Computed values

According to LDA, CSi5 in Imm2 has an electronic density of states near the Fermi level (within about 0.2 eV) of 0.067 states/eV per atom, a G_Hill of 81.20 GPa and an aggregate Young's modulus Y (VRH) of 198.9 GPa.

According to GGA-PBE, PdK2F4 in I4/mmm (-3% biaxial strain in (001), no Poisson relaxation) has an electronic density of states near the Fermi level (within about 0.2 eV) of 0.254 states/eV per atom, a strain energy E_s of 11.92 meV per atom and a mean in-plane stress (negative in compression) of -3.342 GPa.

According to LDA, Ag2LiAs in Fm-3m has an electronic density of states near the Fermi level (within about 0.2 eV) of 0.140 states/eV per atom.

According to r²SCAN+rVV10, Ti3WIrCu5 in Amm2 (at 4 GPa) has an electronic density of states near the Fermi level (within about 0.2 eV) of 0.623 states/eV per atom.

According to revPBE, AlTi in R-3m has an electronic density of states near the Fermi level (within about 0.2 eV) of 1.139 states/eV per atom and an average Fermi velocity of 2.802 10⁵ m/s.

According to GGA-PBEsol, Ti2Ta2Ru5Ni in P4mm (-2.4% uniaxial strain along [100]) has an electronic density of states near the Fermi level (within about 0.2 eV) of 0.735 states/eV per atom, a spin polarization P close to the Fermi level of -16.80 %, a largest local spin magnetic moment μ_spin of 0.343 μB, a strain energy E_s of 7.108 meV per atom and a uniaxial stress σ (positive in tension) of -6.566 GPa.

At the PW91+SOC level, TaP in P-6m2 (fixed MoP cell) shows an electronic density of states near the Fermi level (within about 0.2 eV) of 0.164 states/eV per atom and an average Fermi velocity of 3.756 10⁵ m/s.

At the r²SCAN level, Zr2Ir in I4/mcm (+0.5% biaxial strain in the (001) plane) shows an electronic density of states near the Fermi level (within about 0.2 eV) of 0.998 states/eV per atom, a strain energy E_s of 1.002 meV per atom and a mean in-plane stress (negative in compression) of 1.506 GPa.

At the GGA-PBEsol level, Cr2CN in P-6m2 (under biaxial strain of +2.4% in the (10-10) plane) shows an electronic density of states near the Fermi level (within about 0.2 eV) of 0.492 states/eV per atom, a strain energy E_s of 24.27 meV per atom and a mean in-plane stress (negative in compression) of 19.74 GPa.

At the LDA (VWN) level, Hg3ScC in Pm-3m shows an electronic density of states near the Fermi level (within about 0.2 eV) of 0.556 states/eV per atom.

At the LDA level, MoBiCrSb3 in Pm shows an electronic density of states near the Fermi level (within about 0.2 eV) of 0.948 states/eV per atom, a spin polarization P close to the Fermi level of -17.14 % and a largest local spin magnetic moment μ_spin of 2.291 μB.

According to optB88-vdW, WSi2 in Fm-3m has an electronic density of states near the Fermi level (within about 0.2 eV) of 0.766 states/eV per atom and an energy per atom referenced to the P6222 structure of 684.4 meV per atom.

According to r²SCAN, FeBiO3 in R3c (remark: not the ground state) has an electronic density of states near the Fermi level (within about 0.2 eV) of 0.300 states/eV per atom, a spin polarization P close to the Fermi level of -28.40 % and a largest local spin magnetic moment μ_spin of 3.733 μB. When it is measured, the ordered moment is 3.9 μB (for Fe, give or take 0.2, including the spin that spreads onto neighbouring oxygen, at 5 K, by inelastic neutron scattering, on a single crystal).

According to WC, AlZn in Fd-3m (fixed LiAl cell) (remark: doubtful) has an electronic density of states near the Fermi level (within about 0.2 eV) of 0.347 states/eV per atom.

According to WC, Fe2O3 in R-3c (under biaxial strain of +1.5% in the (10-10) plane) has an electronic density of states near the Fermi level (within about 0.2 eV) of 0.674 states/eV per atom, a spin polarization P close to the Fermi level of -98.38 % and a largest local spin magnetic moment μ_spin of 0.909 μB. In the lab, unstrained Fe2O3 (α, corundum, R-3c) shows an ordered moment of 5 μB (for Fe, approximate, neutron diffraction).

According to TPSS, GaSbTe3 in R3m has an electronic density of states near the Fermi level (within about 0.2 eV) of 0.319 states/eV per atom.

According to GGA-PBE, MoZrN2 in P4/mmm (fixed ZrTiN2 cell) has an electronic density of states near the Fermi level (within about 0.2 eV) of 0.661 states/eV per atom and an average Fermi velocity of 5.059 10⁵ m/s.

According to rev-vdW-DF2, NbWS2Te2 in P-6m2 (-3.6% biaxial strain in the (0001) plane) has an electronic density of states near the Fermi level (within about 0.2 eV) of 0.568 states/eV per atom, a strain energy E_s of 33.42 meV per atom and a mean in-plane stress (negative in compression) of -7.499 GPa.

According to GGA-PBEsol, In2Pd3Ag3Au2 in Pm (ordered, space group Pm, 67% unlike pairs) has an electronic density of states near the Fermi level (within about 0.2 eV) of 0.321 states/eV per atom.

At the GGA-PBE level, CrHfC2 in R-3m shows an electronic density of states near the Fermi level (within about 0.2 eV) of 0.631 states/eV per atom, an average Fermi velocity of 2.905 10⁵ m/s, a spin polarization P close to the Fermi level of 58.33 %, a largest local spin magnetic moment μ_spin of 1.703 μB, an orientationally averaged unscreened plasma frequency of 4.464 eV and an unscreened plasma energy in the basal plane of 4.367 eV.

At the GGA-PBEsol level, CdZrNi2In in Cmmm (+1% uniaxial strain along [001]) shows an electronic density of states near the Fermi level (within about 0.2 eV) of 0.616 states/eV per atom.

According to RPBE, Ni2PtIrSi4 in Pm (under biaxial strain of -2.4% in the (100) plane) has an electronic density of states near the Fermi level (within about 0.2 eV) of 0.261 states/eV per atom.

At the r²SCAN level, Ag4Rh2HgSi in R3m shows an electronic density of states near the Fermi level (within about 0.2 eV) of 0.471 states/eV per atom.

According to GGA-PBE, PbLi2 in Fm-3m (remark: doubtful) has an electronic density of states near the Fermi level (within about 0.2 eV) of 0.655 states/eV per atom.

According to LDA, InB2As3 in P3m1 has an electronic density of states near the Fermi level (within about 0.2 eV) of 0.298 states/eV per atom.

According to r²SCAN, Zr2Hf2C3As in R-3m has an electronic density of states near the Fermi level (within about 0.2 eV) of 0.176 states/eV per atom.

At the GGA-PBE level, La2AgGa in P4/mmm (at 6 GPa) (remark: doubtful: the average over energy may be far from the value at the Fermi level itself, and can even change the other way) shows an electronic density of states near the Fermi level (within about 0.2 eV) of 0.850 states/eV per atom.

At the LDA level, CuHgH2O2 in P-4m2 shows an electronic density of states near the Fermi level (within about 0.2 eV) of 0.183 states/eV per atom.

According to GGA-PBEsol, Pt5La in P6/mmm has an electronic density of states near the Fermi level (within about 0.2 eV) of 0.720 states/eV per atom.

At the LDA level, rock-salt ErSb in Fm-3m shows an electronic density of states near the Fermi level (within about 0.2 eV) of 8.393 states/eV per atom, an average Fermi velocity of 0.428 10⁵ m/s, a spin polarization P close to the Fermi level of -94.46 % and a largest local spin magnetic moment μ_spin of 2.520 μB. In experiments on it, the ordered moment is 7 μB (for Er).

According to GGA-PBE, Ag2Br3 in R-3c has an electronic density of states near the Fermi level (within about 0.2 eV) of 1.113 states/eV per atom.

According to GGA-PBE, NbC in P6_3/mmc has an electronic density of states near the Fermi level (within about 0.2 eV) of 0.468 states/eV per atom and an average Fermi velocity of 5.770 10⁵ m/s.